Computed values

Compound	Symmetry	experiment	Functional	Remark	Result
monoclinic Cu2 Ge1 La2 Mg2 Si3	C2	-	PBEsol	without LO-TO splitting	highest phonon wavenumber at q = 0 (without LO–TO splitting) 411 cm⁻¹
alpha-SnS	Pnma	volume = 24.31 Å³/atom (diffraction)	r2SCAN+rVV10	-	mean atomic volume 24 Å3/atom